Computed values

Q: What does PET-OMat-S (machine-learned potential) give for NiAg8 (I4/mmm)?
A: The volume is 17.0 Å³/atom.

In experiments on TaRu (P4/mmm), the volume is 15.96 Å³/atom (diffraction).
Task: estimate the DFT-r2SCAN result for TaRu (Cmmm).
Answer: volume 15.7 Å³/atom

Task: estimate the r²SCAN+rVV10 result for HfCoGe2 (P4/nmm) (biaxial ε_∥ = +3%, (110) plane).
Answer: volume 16.2 Å³/atom

Task: estimate the r²SCAN+D3(BJ)-ATM result for Cs2SeF2Br2Cl2 (Fmmm).
Answer: volume 29.9 Å³/atom

In the lab, ZnSe (F-43m) shows a volume of 22.55 Å³/atom (diffraction).
Task: estimate the PET-OMAD-S (machine-learned potential) result for ZnSe (P3m1).
Answer: volume 22.4 Å³/atom

Task: estimate the PET-MAD-S 1.6 (machine-learned potential) result for Bi4SSe5 (C2/m).
Answer: volume 30.3 Å³/atom

Q: What does r²SCAN+SOC give for LaYV2O8 (I-4m2)?
A: The volume is 14.2 Å³/atom.

Q: What does DFT-r2SCAN give for RuIr2Cu (P4/mmm)?
A: The volume is 13.4 Å³/atom.

Task: estimate the PBE0+SOC result for CsCuSe (Cmcm).
Answer: volume 37.7 Å³/atom

Task: estimate the DFT-r2SCAN result for TaRe2MoP4 (P3m1).
Answer: volume 14.6 Å³/atom

Experimentally, unstrained GdTaO4 (P2/c) has a volume of 12.61 Å³/atom (diffraction).
Task: estimate the DFT-PBEsol result for M'-type gadolinium orthotantalate (biaxial ε_∥ = -1%, (001) plane).
Answer: volume 12.3 Å³/atom

Task: estimate the MEAM (force field) result for Si7C (I-42m) (at p = 5 GPa).
Answer: volume 16.8 Å³/atom

Task: estimate the HSE12 result for Ta2MnRu (Fm-3m).
Answer: volume 14.9 Å³/atom

Task: estimate the SCAN result for RuCuAl2 (Fm-3m).
Answer: volume 12.8 Å³/atom

Q: What does PET-OMat-S (machine-learned potential) give for Be3MgSeTe3 (R3m) (-0.8% uniaxial strain parallel to [0001])?
A: The volume is 23.8 Å³/atom.

Task: estimate the HSE03 result for SnHfSiGeO7 (P1).
Answer: volume 13.2 Å³/atom

Q: What does DFT-r2SCAN give for RbLi2InBr4Cl2 (P-1)?
A: The volume is 31.2 Å³/atom.

Task: estimate the DFT-PBEsol result for SrCa2SSe2 (Immm) (-3.6% biaxial strain in the (001) plane).
Answer: volume 24.5 Å³/atom

Q: What does DFT-HSE06 give for Li2AlRhO4 (P2/m)?
A: The volume is 8.7 Å³/atom.

Task: estimate the DFT-HSE06 result for TiTa2W3 (P2/m).
Answer: volume 16.5 Å³/atom

Task: estimate the HISS result for NbMo4Pt2Ru (P-4m2).
Answer: volume 15.3 Å³/atom

Task: estimate the MS-B86bl result for Hf4Si3Ge (Pmm2).
Answer: volume 20.1 Å³/atom

Task: estimate the DFT-r2SCAN result for Cs3RbLi2P2 (Pm).
Answer: volume 34.6 Å³/atom

Task: estimate the r²SCAN+D3(BJ)-ATM result for Ga6Se5S (P3m1) (at 1.5 GPa).
Answer: volume 23.1 Å³/atom